Q: What does PET-OMat-S (machine-learned potential) give for hexagonal Sn2Al3RhSc3 (P-62m)?
A: The shear modulus (Hill average) is 49.63 GPa, the Young's modulus (Hill average) is 124.5 GPa, the elastic constant C11 is 136.7 GPa, the elastic constant C12 is 56.82 GPa, the elastic constant C13 is 57.94 GPa and the elastic constant C33 is 142.9 GPa.

Q: What does PET-MAD-S 1.6 (machine-learned potential) give for BaPb4SnS6 (C2/m)?
A: The shear modulus (Hill average) is 24.38 GPa, the Young's modulus (Hill average) is 62.67 GPa, the highest zone-centre vibration of the computed cell is 241.1 cm⁻¹, the energy of mixing from Ba5SnS6 and Pb5SnS6 in the C2/m structure is 2.969 meV/atom, the Poisson's ratio (Hill average) is 0.285 and the longitudinal speed of sound in a polycrystal is 3.558 km/s.

Task: estimate the PBEsol result for tetragonal CuFr5O2Te (P4/mmm).
Answer: shear modulus (Hill average) 6.70 GPa, Young's modulus (Hill average) 18.07 GPa, elastic constant C11 34.40 GPa, elastic constant C12 9.41 GPa and elastic constant C13 14.19 GPa

Task: estimate the PET-OMat-S (machine-learned potential) result for cubic MnTiBa2O6 (Fm-3m) (remark: not the ground state).
Answer: shear modulus (Hill average) 99.67 GPa, Young's modulus (Hill average) 243.4 GPa, elastic constant C11 246.9 GPa, elastic constant C12 94.52 GPa, elastic constant C44 119.3 GPa and Poisson's ratio (Hill average) 0.221

Task: estimate the SevenNet-0 (machine-learned potential) result for hexagonal NiTiGe (P-6m2).
Answer: shear modulus (Hill average) 73.76 GPa, Young's modulus (Hill average) 195.3 GPa, elastic constant C11 299.0 GPa, elastic constant C12 170.0 GPa, elastic constant C13 127.2 GPa and elastic constant C33 241.6 GPa

Q: What does EAM (force field) give for orthorhombic PtCo5Mo2 (Amm2) (remark: doubtful: it relaxed to a cell whose proportions differ from the given one's by over 8%)?
A: The shear modulus (Hill average) is 54.17 GPa, the Young's modulus (Hill average) is 146.6 GPa, the highest zone-centre vibration of the computed cell is 294.3 cm⁻¹, the energy of mixing from MoCo3 and MoPt3 in the P63/mmc structure is -110.4 meV/atom, the Poisson's ratio (Hill average) is 0.353 and the longitudinal speed of sound in a polycrystal is 4.631 km/s.

Q: What does GFN1-xTB (tight binding) give for tetragonal Si5CGe4 (I-4m2)?
A: The shear modulus (Hill average) is 46.08 GPa, the Young's modulus (Hill average) is 119.0 GPa, the elastic constant C11 is 170.1 GPa, the elastic constant C12 is 47.92 GPa and the elastic constant C13 is 69.71 GPa.

Task: estimate the PET-OMat-S (machine-learned potential) result for trigonal RhKSe2 (P-3m1).
Answer: shear modulus (Hill average) 28.59 GPa, Young's modulus (Hill average) 72.43 GPa, elastic constant C11 104.0 GPa, elastic constant C12 32.69 GPa, elastic constant C13 30.61 GPa and elastic constant C33 75.24 GPa

Q: What does PET-OMAD-S (machine-learned potential) give for rhombohedral Zn2Hg2CdSe5 (R3m)?
A: The shear modulus (Hill average) is 17.86 GPa, the Young's modulus (Hill average) is 48.27 GPa, the elastic constant C11 is 75.07 GPa, the elastic constant C12 is 42.37 GPa, the elastic constant C13 is 38.83 GPa and the elastic constant C33 is 98.52 GPa.

Task: estimate the PBEsol result for rhombohedral Hg3Mg2SeTe4 (R3m).
Answer: shear modulus (Hill average) 12.24 GPa, Young's modulus (Hill average) 33.36 GPa, elastic constant C11 61.77 GPa, elastic constant C12 33.08 GPa, elastic constant C13 27.78 GPa and elastic constant C33 62.70 GPa

Q: What does PBEsol give for trigonal In4P2AsSb (P3m1)?
A: The shear modulus (Hill average) is 24.81 GPa, the Young's modulus (Hill average) is 64.77 GPa, the elastic constant C11 is 89.94 GPa, the elastic constant C12 is 42.55 GPa, the elastic constant C13 is 31.28 GPa and the elastic constant C33 is 109.7 GPa.

Q: What does PET-MAD-S 1.6 (machine-learned potential) give for tetragonal ZnPt2Sc (I4/mmm)?
A: The shear modulus (Hill average) is 60.26 GPa, the Young's modulus (Hill average) is 160.7 GPa, the elastic constant C11 is 208.3 GPa, the elastic constant C12 is 134.6 GPa, the elastic constant C13 is 129.8 GPa and the elastic constant C33 is 241.7 GPa.

Q: What does PET-OMat-S (machine-learned potential) give for tetragonal Ni2Pt2GeSi (P4mm)?
A: The shear modulus (Hill average) is 49.79 GPa, the Young's modulus (Hill average) is 137.5 GPa, the elastic constant C11 is 237.4 GPa, the elastic constant C12 is 174.8 GPa, the elastic constant C13 is 148.6 GPa and the elastic constant C33 is 323.5 GPa.

Task: estimate the PET-OMAD-S+D3(BJ) (machine-learned potential) result for orthorhombic Rb2TeS2 (Cmc21).
Answer: shear modulus (Hill average) 15.70 GPa, Young's modulus (Hill average) 39.12 GPa, Poisson's ratio (Hill average) 0.246, longitudinal speed of sound in a polycrystal 3.308 km/s, transverse speed of sound in a polycrystal 1.921 km/s and elastic Debye temperature 208.2 K

Task: estimate the EAM (force field) result for tetragonal Ag2CuPt (P4mm) (remark: doubtful: it relaxed to a cell whose proportions differ from the given one's by over 8%).
Answer: shear modulus (Hill average) 44.68 GPa, Young's modulus (Hill average) 120.0 GPa, elastic constant C11 229.4 GPa, elastic constant C12 76.62 GPa, elastic constant C13 104.6 GPa and elastic constant C33 138.9 GPa

Q: What does PBEsol give for GdGa3O6 (R3)?
A: The shear modulus (Hill average) is 68.12 GPa, the Young's modulus (Hill average) is 180.8 GPa, the highest zone-centre vibration of the computed cell is 666.0 cm⁻¹, the largest spin moment on one atom is 6.832 μB, the energy of mixing from Ga2O3 and Gd2O3 in the R-3c structure is 46.74 meV/atom and the Poisson's ratio (Hill average) is 0.327.

Q: What does PET-OMat-S+D3(BJ) (machine-learned potential) give for tetragonal Al5In2P7 (I-4m2)?
A: The shear modulus (Hill average) is 40.91 GPa, the Young's modulus (Hill average) is 105.1 GPa, the elastic constant C11 is 146.0 GPa, the elastic constant C12 is 36.41 GPa, the elastic constant C13 is 62.66 GPa and the elastic constant C33 is 114.9 GPa.

Task: estimate the PET-OMAD-S (machine-learned potential) result for alpha-strontium.
Answer: shear modulus (Hill average) 6.41 GPa, Young's modulus (Hill average) 16.25 GPa, elastic constant C11 14.97 GPa, elastic constant C12 9.98 GPa, elastic constant C44 11.80 GPa and Poisson's ratio (Hill average) 0.267
Experiment gives it a shear modulus of 6.03 GPa, a Young's modulus of 15.7 GPa (fcc, 300 K, annealed), a C11 of 17 GPa (from measured phonon spectra), a C12 of 12.04 GPa (from measured phonon spectra), a C44 of 9.9 GPa (from measured phonon spectra) and a Poisson's ratio of 0.28 (α (A1), 298 K).

Q: What does PET-OMat-S+D3(BJ) (machine-learned potential) give for trigonal ZnCd2Mg3S6 (P3m1)?
A: The shear modulus (Hill average) is 18.12 GPa, the Young's modulus (Hill average) is 49.46 GPa, the elastic constant C11 is 85.16 GPa, the elastic constant C12 is 50.96 GPa, the elastic constant C13 is 44.96 GPa and the elastic constant C33 is 96.21 GPa.

Task: estimate the PET-OMat-S (machine-learned potential) result for orthorhombic Zn3Ag3Au3ZrHf2 (Imm2).
Answer: shear modulus (Hill average) 23.12 GPa, Young's modulus (Hill average) 65.23 GPa, highest zone-centre vibration of the computed cell 181.6 cm⁻¹, energy of mixing from HfAuAgZn and ZrAuAgZn in the F-43m structure -0.202 meV/atom, Poisson's ratio (Hill average) 0.410 and longitudinal speed of sound in a polycrystal 3.546 km/s

Q: What does PBEsol give for orthorhombic Ta2Zn3O8 (Cmce)?
A: The shear modulus (Hill average) is 41.55 GPa, the Young's modulus (Hill average) is 111.0 GPa, the highest zone-centre vibration of the computed cell is 854.8 cm⁻¹, the Poisson's ratio (Hill average) is 0.336, the longitudinal speed of sound in a polycrystal is 4.814 km/s and the transverse speed of sound in a polycrystal is 2.392 km/s.

Task: estimate the PET-OMAD-S (machine-learned potential) result for BeCdGe2P4 (I-4).
Answer: shear modulus (Hill average) 43.02 GPa, Young's modulus (Hill average) 109.3 GPa, elastic constant C11 118.7 GPa, elastic constant C12 60.13 GPa, elastic constant C13 59.26 GPa and elastic constant C33 120.5 GPa

Q: What does PET-OMat-S (machine-learned potential) give for trigonal MgCd3S2Se2 (P3m1)?
A: The shear modulus (Hill average) is 16.46 GPa, the Young's modulus (Hill average) is 44.39 GPa, the elastic constant C11 is 72.13 GPa, the elastic constant C12 is 40.78 GPa, the elastic constant C13 is 33.29 GPa and the elastic constant C33 is 78.93 GPa.

Task: estimate the PET-OMat-S (machine-learned potential) result for tetragonal Ga2LiGe (P4/mmm).
Answer: shear modulus (Hill average) 22.06 GPa, Young's modulus (Hill average) 59.48 GPa, elastic constant C11 89.00 GPa, elastic constant C12 46.87 GPa, elastic constant C13 57.24 GPa and elastic constant C33 87.05 GPa

Q: What does rVV10 give for Hf2PtSe3Te3 (Cm)?
A: The shear modulus (Hill average) is 18.76 GPa, the Young's modulus (Hill average) is 46.92 GPa and the Poisson's ratio (Hill average) is 0.251.

Q: What does PET-OMat-S+D3(BJ) (machine-learned potential) give for Li2AlGaS3Se (P1)?
A: The shear modulus (Hill average) is 21.60 GPa, the Young's modulus (Hill average) is 56.35 GPa, the highest zone-centre vibration of the computed cell is 435.2 cm⁻¹, the energy of mixing from Li2Ga2S3Se and Li2Al2S3Se in the C2 structure is 0.684 meV/atom, the Poisson's ratio (Hill average) is 0.304 and the longitudinal speed of sound in a polycrystal is 5.102 km/s.

Task: estimate the MACE-MPA-0 (machine-learned potential) result for cubic Zn2TiMg (Fm-3m).
Answer: shear modulus (Hill average) 56.82 GPa, Young's modulus (Hill average) 136.8 GPa, elastic constant C11 119.9 GPa, elastic constant C12 55.49 GPa, elastic constant C44 83.11 GPa and Poisson's ratio (Hill average) 0.204

Q: What does r2SCAN give for ZrPtSi (Pnma)?
A: The shear modulus (Hill average) is 109.1 GPa, the Young's modulus (Hill average) is 276.3 GPa, the Poisson's ratio (Hill average) is 0.266, the longitudinal speed of sound in a polycrystal is 5.671 km/s, the transverse speed of sound in a polycrystal is 3.203 km/s and the elastic Debye temperature is 417.8 K.

Q: What does HSE06 give for tetragonal CdFe2Y3 (P4/mmm) (remark: doubtful)?
A: The shear modulus (Hill average) is 34.66 GPa, the Young's modulus (Hill average) is 86.75 GPa, the elastic constant C11 is 87.47 GPa, the elastic constant C12 is 48.37 GPa, the elastic constant C13 is 42.46 GPa and the elastic constant C33 is 82.71 GPa.

Task: estimate the PBEsol result for tetragonal W6TiTa (P4/mmm).
Answer: shear modulus (Hill average) 110.8 GPa, Young's modulus (Hill average) 293.8 GPa, elastic constant C11 430.1 GPa, elastic constant C12 219.4 GPa, elastic constant C13 194.1 GPa and elastic constant C33 447.6 GPa

Q: What does r2SCAN give for orthorhombic InSc3N4 (Pmmm)?
A: The shear modulus (Hill average) is 140.7 GPa, the Young's modulus (Hill average) is 343.6 GPa, the Poisson's ratio (Hill average) is 0.221, the longitudinal speed of sound in a polycrystal is 8.539 km/s and the transverse speed of sound in a polycrystal is 5.113 km/s.

Q: What does rVV10 give for rhombohedral GaInSe2 (R3m)?
A: The shear modulus (Hill average) is 15.45 GPa, the Young's modulus (Hill average) is 39.44 GPa, the elastic constant C11 is 70.46 GPa, the elastic constant C12 is 21.34 GPa, the elastic constant C13 is 14.35 GPa and the elastic constant C33 is 37.94 GPa.